DFT results

[SevenNet-l3i5 (machine-learned potential)] LiNbO₃ (LN) (space group P4mm, tetragonal): V/N = 13 Å^3/atom [expt.: LiNbO3 (R3c): volume 10.63 Å³/atom (293 K, diffraction)]
[LDA] AuMoZr₂ (space group Fm-3m, cubic), biaxial ε_∥ = +2%, (001) plane: DOS within ~0.2 eV of E_F = 0.821 states/eV per atom, mean Fermi speed = 3.881 10⁵ m/s
[r²SCAN] Cs2AuH5 (space group I4mm): V/N = 23 Å^3/atom
[LDA] In₂AlTi₆N₃ (space group C2/m, monoclinic) (remark: doubtful: it includes the strain energy of another functional's geometry): ΔH_f = -1.3 eV per atom
[HSE06] InV₂Nb (space group P4/mmm, tetragonal): V/N = 16 Å^3/atom
[optB88-vdW] Ti4Si3Pt (space group Cmmm): DOS within ~0.2 eV of E_F = 0.642 states/eV per atom
[BEEF-vdW] CdPb₄Se₅ (space group I4/m, tetragonal): V/N = 30 Å^3/atom
[PBEsol] AlTi₄C₂As (space group P-6m2, hexagonal): phonon-limited basal-plane resistivity at room temperature = 29.50 micro-ohm cm, ρ_c (phonon-limited, 300 K) = 60.49 micro-ohm cm, electron-phonon coupling strength λ = 0.583, electronic mean free path ℓ at room temperature = 4.744 nm